Simulation summary

Formula  Space group  Case  Functional  Remark  Highest spin magnetic moment among all atomic sites [μ_B]  lab value
ilmenite-type MgMnO3  -  -  r²SCAN  -  2.795  ordered moment 2.527 μB (for Mn, 3 K, powder neutron diffraction)
ordered Cs2Na0.5Li0.5CoF6  R3m  -  r²SCAN  -  3.111  -
ordered Ga0.5Al1.5O3  R3  substitutional Sn on the Al site (site 2 of 3), 8.33% Sn-doped  PBE+D3(BJ)  -  0.695  -
Ba2LaRuO6  R-3  -  r²SCAN  -  1.651  Ba2LaRuO6 (P-1): ordered moment 1.96 μB (powder, for Ru, neutron diffraction)
chromium silicon telluride  R-3  two-dimensional structure, 1L nanosheet  rev-vdW-DF2  -  3.024  -
NdLaBr4  C2/m  -  PBE+D3(BJ)  -  3.455  -
MgZn5O6  P3m1  substitutional N on the O site (site 1 of 6), 1/24 substitution  PBE  doubtful  0.436  -
CsTiI3  Pm-3m  -  PBEsol  -  1.347  -
Mg2VBr6  P-31m  -  LAK  -  2.673  -
EuZn2PAs  P3m1  (11-20) surface, 4.1 Å film  r²SCAN  -  6.562  -
GdZn  Pm-3m  (110) surface, 5.0 Å film  PBEsol  -  6.933  -
CdZnSSe  P3m1  Ga substituting for Zn, 1 in 9  HSE06  -  0.175  -
ferric oxychloride  P2/c  -  r²SCAN+rVV10  -  3.699  -
MgFeClI3  -  two-dimensional structure  PBE  -  3.423  -
MnBi2Te4  R-3m  two-dimensional structure, 1L nanosheet  LDA (VWN)  -  4.237  -
GaS  -  neutral Ga-on-S antisite in a sheet, 36-atom cell  r²SCAN+rVV10  -  0.176  -
rhombohedral BiFeO3  R3c  -  PBE  -  3.885  ordered moment 3.7 μB (perovskite, for Fe, neutron diffraction)
CeLaSb2Te2  P4mm  -  PBEsol  -  0.468  -
VCo3N  P4/mmm  -  PBEsol  doubtful  1.132  -
HFeSe2  Pnnm  biaxially strained by +0.8% in the ordered crystal's own (001) plane  r²SCAN  -  0.810  -
brucite-type H2CoO2  -  -  HSE06  -  2.744  -
Pb2HfTiO6  P4mm  neutral Ti vacancy, 40-atom cell  PBEsol  doubtful  0.529  -
VCr2O6(001) surface  P42/mnm  film 17.1 angstroms in thickness  RPBE  -  2.288  -
ordered Hf0.25Zr0.75O2  I-42m  substitutional Ta on the Zr site (site 1 of 2), 1/12 substitution  HSEsol  doubtful: differences from other cells or methods may come from unequal k-meshes, smearings or other settings  0.384  -